DFT results

Calculations on Nb2W2CN2 (space group C2) (C2 site ordering) with PET-MAD-S 1.6 (machine-learned potential) yield an enthalpy of formation of -0.5 eV per atom. Calculations on Mo3Rh4Ni intermetallic (space group Cmm2) with DFT-LDA (remark: doubtful: it includes the strain energy of another functional's geometry) yield an enthalpy of formation of -0.1 eV per atom. Calculations on Ti3Nb2V2N7 (space group R3m) with r2SCAN meta-GGA yield an enthalpy of formation of -1.5 eV per atom. With r2SCAN+rVV10, we obtain for Mo4Rh8Co3Ru intermetallic (space group Cm) (remark: doubtful: it includes the strain energy of another functional's geometry) an enthalpy of formation of -0.2 eV per atom. With r2SCAN meta-GGA, we obtain for AlB2-type TiB2 (space group P6/mmm) an enthalpy of formation of -1.1 eV per atom. As measured, it has a formation enthalpy of -323.84 kJ/mol (AlB2 type, 298 K). With SevenNet-0 (machine-learned potential), we obtain for SiGe11 (space group C222) an enthalpy of formation of 0.0 eV per atom. With WC, we obtain for ZrMn2 intermetallic (space group Fd-3m) (remark: doubtful: it includes the strain energy of another functional's geometry) an enthalpy of formation of -0.2 eV per atom. In experiments on ZrMn2 (P63/mmc), the formation enthalpy is -66.6 kJ/mol (high-temperature drop calorimetry). Calculations on Zr2NiSi3 (space group P63/mmc) with DFT-LDA (remark: doubtful: it includes the strain energy of another functional's geometry) yield an enthalpy of formation of -0.8 eV per atom. Calculations on WTi2Ge3 (space group Amm2) with DFT (PBEsol) yield an enthalpy of formation of -0.3 eV per atom. With TPSS, we obtain for Ga6SbN2As5 (space group Cm) (remark: doubtful: it includes the strain energy of another functional's geometry) an enthalpy of formation of 0.0 eV per atom. Calculations on AgIn8 intermetallic (space group I4/mmm) with BLYP (remark: doubtful: it includes the strain energy of another functional's geometry) yield an enthalpy of formation of 0.1 eV per atom. Calculations on Ca4Ni4Si3Ge (space group R3) with DFT-LDA yield an enthalpy of formation of -0.6 eV per atom.